DFT results

[PBE] K2BaSi4 in Ima2 (remark: without LO-TO splitting): top zone-centre optical mode = 482 1/cm
[rev-vdW-DF2] SnMgSTe in Pmn2_1: calculated bandgap energy = 0.7 eV
[PET-OMat-S (machine-learned potential)] Hf2ZrNbO8 in P-4m2, biaxial ε∥ = +1.2%, (001) plane: V/N = 11 Å^3/atom
[r2SCAN+D3(BJ)] SiS2-type beryllium chloride, +2% (100) biaxial strain, out-of-plane dimension fixed: nearest-neighbor distance averaged over all atoms = 2.034 Å, d_min(Be–first shell) = 2.034 Å, distance from Be to its farthest first-shell neighbor = 2.034 Å
[PET-OMat-S (machine-learned potential)] AgTlSe2 in R3m (remark: without LO-TO splitting): top zone-centre optical mode = 162 1/cm
[r2SCAN] Hg3ZnS3Se in Pm, at the lattice parameters of Cd3ZnS3Se (remark: doubtful: the gap is so narrow that the bands may be inverted): electron band mass = 0.04 m0
[PBEsol] Pb2HfSnO6 in Pmm2: electron band mass = 0.34 m0
[PET-OMAD-S (machine-learned potential)] Hg2SSe in P3m1: bulk modulus K = 53 GPa
[PBE] ReVS4 in P-3m1: density of states N(E) averaged over approximately EF ± 0.4 eV = 0.655 states/eV per atom, spin polarisation in the vicinity of the Fermi level = -7.34 %, maximum spin magnetic moment on a single atom = 0.642 μ_B
[PET-MAD-S 1.6 (machine-learned potential)] TiPtSi in Pnma, on the lattice of ZrPtSi (remark: without LO-TO splitting): top zone-centre optical mode = 382 1/cm
[LDA] Cd2ZrSnO6 in P4/mmm (remark: doubtful): density of states N(E) averaged over approximately EF ± 0.2 eV = 0.064 states/eV per atom
[PBEsol] GaAl6 in C2/m: unit-cell edge length a = 9.419 Å, b-axis lattice constant = 2.857 Å, c = 8.530 Å, density ρ = 3.367 g/cm^3, nearest-neighbor distance averaged over all atoms = 2.834 Å, cell angle beta (conventional cell) = 95.49 deg
[PBE+D3] CuPt-ordered Ga2PAs: softest optical mode frequency at q = 0 (negative if unstable) = 76.27 1/cm
[PBE] CsAu2Br3 in Cmcm: density ρ = 5.844 g/cm^3, nearest-neighbor distance averaged over all atoms = 2.852 Å, unit-cell edge length a = 10.94 Å, b-axis lattice constant = 14.09 Å, c = 5.654 Å, average distance from the Br site to the atoms in its nearest-neighbour shell = 2.843 Å
[rigid-ion Morse (force field)] rutile stannic oxide, biaxial ε∥ = +1.2%, (110) plane: energy difference ΔE with respect to the unstrained lattice = 5.352 meV per atom, mean in-plane stress σ∥ (positive = tensile) = 5.814 GPa
[SevenNet-0 (machine-learned potential)] bcc antimony: V/N = 27 Å^3/atom [experimental value: Sb (R-3m): volume 30.14 Å³/atom (diffraction)]